Calculated properties

SevenNet-l3i5 (machine-learned potential) run on BaPt₂Sn₂ in I4/mmm (remark: without LO-TO splitting) finished: highest Γ-point phonon frequency = 166 1/cm
r2SCAN+D4 run on InGaNAs in R3m, -1% biaxial strain in the (0001) plane finished: elastic strain energy = 2.138 meV/atom, mean biaxial stress (tension positive) = -1.861 GPa
r2SCAN run on Cu₃N in Pm-3m, (001) in-plane biaxial strain of +2.25% finished: cell volume per atom = 14.1 Å³/atom [measured: unstrained Cu3N (Pm-3m): volume 13.87 Å³/atom (diffraction)]
r2SCAN run on CuAl₃P₂Se₂ in P-4m2 finished: C13 = 61.69 GPa, C33 = 113.9 GPa, C44 = 46.36 GPa, Poisson's ratio from the Hill-averaged bulk and shear moduli = 0.292, longitudinal acoustic velocity (polycrystalline average) = 6.042 km s⁻¹, shear sound speed (polycrystalline) = 3.275 km s⁻¹